Compound  Symmetry  observed  Theory  Atomic volume [Å^3/atom]
MgZn2C3N6  C2/m  -  PET-MAD-S 1.6 (machine-learned potential)  11
Ti2ZrZn3  P4/mmm  -  r2SCAN+SOC  16
Ta3Sb  Pm-3m, #221  Ta3Sb (Pm-3n): volume 18.24 Å³/atom (diffraction)  PET-OMat-S (machine-learned potential)  19
Sb6S2Se2Te5  C2/m, #12  -  rVV10  31